crystal; space group; case; theory; remark; result; observed
CaMgScWO6; Cm; -; r2SCAN+D3(BJ); -; mean density of states in a window of roughly ±0.2 eV centred on EF 0.437 states/eV per atom; -
V2TiZrN4; Pmmm; -; HSE06 hybrid DFT; doubtful: it includes the strain energy of another functional's geometry; heat of formation -1.4 eV atom⁻¹; -
scheelite-type MoCaO4; -; +2% uniaxial strain along [001]; r2SCAN meta-GGA; -; atomic volume 13 A^3/atom; unstrained MoCaO4 (I41/a): volume 12.98 Å³/atom (diffraction)
GaAl2N2As; Cm; on the lattice of GaAl2N2P; DFT (PBEsol); -; mean density of states in a window of roughly ±0.2 eV centred on EF 0.099 states/eV per atom; -
NaAlAsH; P63mc; -; PBEsol+D3(BJ)-ATM; -; static εr 10; -
Ag2GeSSe2; Cmc21; -; DFT (PBEsol); -; heat of formation -0.2 eV atom⁻¹; -
Ta2TiVN4; P4mm; -; HSE06 hybrid DFT; -; mean density of states in a window of roughly ±0.2 eV centred on EF 0.395 states/eV per atom; -
Cd2HgZnSe4; P3m1; -; r2SCAN meta-GGA; without LO-TO splitting; top zone-centre optical mode 220 cm^-1; -
AlTi2; I4/mmm; -; BEEF-vdW; -; "mean density of states in a window of roughly ±0.2 eV centred on EF 0.666 states/eV per atom; mean magnitude of the group velocity on the Fermi surface 3.079 10⁵ m/s; direction-averaged Drude plasma frequency 3.421 eV; bare in-plane plasma frequency ωp,ab 4.060 eV; unscreened plasma frequency along c 1.460 eV; product of resistivity and electron mean free path, averaged over directions 15.74 10⁻¹⁶ Ω m²"; -
zinc-blende CdS; -; -1% uniaxial strain along [001]; r2SCAN meta-GGA; -; "theoretical density 4.719 g/cm^3; mean nearest-neighbor separation 2.546 angstrom; d_min(Cd–first shell) 2.546 angstrom; d_max from Cd to its first coordination shell 2.546 angstrom; mean transverse strain ε_trans 0.428 %"; unstrained CdS (cubic, F-43m): density 4.82 g/cm³
Al5In2P7; I-4m2; -; rMS-RPBEl; -; orientationally averaged effective hole mass (harmonic average) 0.367 m_0; -
ZrHf2Se4Te2; P3m1; at 1 GPa; rVV10; -; lowest Γ-point phonon frequency excluding acoustic modes (imaginary reported as negative) 20.63 cm^-1; -
AlGa5P3Sb3; P3m1; -; r2SCAN+D3(BJ); -; atomic volume 24 A^3/atom; -
Ga3La2Ca; P4/mmm; +2.4% uniaxial strain along [001]; r2SCAN meta-GGA; -; "cell length a 3.674 angstrom; unit-cell edge length c 11.61 angstrom; theoretical density 5.583 g/cm^3; mean nearest-neighbor separation 3.219 angstrom; d_min(Ca–first shell) 3.154 angstrom; d_max from Ca to its first coordination shell 3.154 angstrom"; -
GaCuRhCa2; Imm2; -; PET-OMat-S (machine-learned potential); -; lowest Γ-point phonon frequency excluding acoustic modes (imaginary reported as negative) 105.3 cm^-1; -
wurtzite SiC; -; -0.75% biaxial strain in the (11-20) plane; r2SCAN meta-GGA; -; computed Eg (direct) 4.429 eV; unstrained SiC (3C, F-43m): smallest direct gap 6.0 eV (298 K)